Calculated properties

DFT-HSE06 predicts that SrSnZnSb2 (Cmc21) has a V/N of 30 Å³/atom.
When Al1 Zr3 (Pm-3m) is measured, the volume is 21.18 Å³/atom (diffraction). PET-OMat-S (machine-learned potential) predicts that hexagonal Al1 Zr3 (P-6m2) has a V/N of 22 Å³/atom.
r2SCAN+D3(BJ) gives orthorhombic In1 Li1 S1 Se1 (I2₁2₁2₁) a V/N of 24 Å³/atom.
r2SCAN+rVV10 predicts that trigonal Al3 Ir2 (P-3m1) has a V/N of 15 Å³/atom.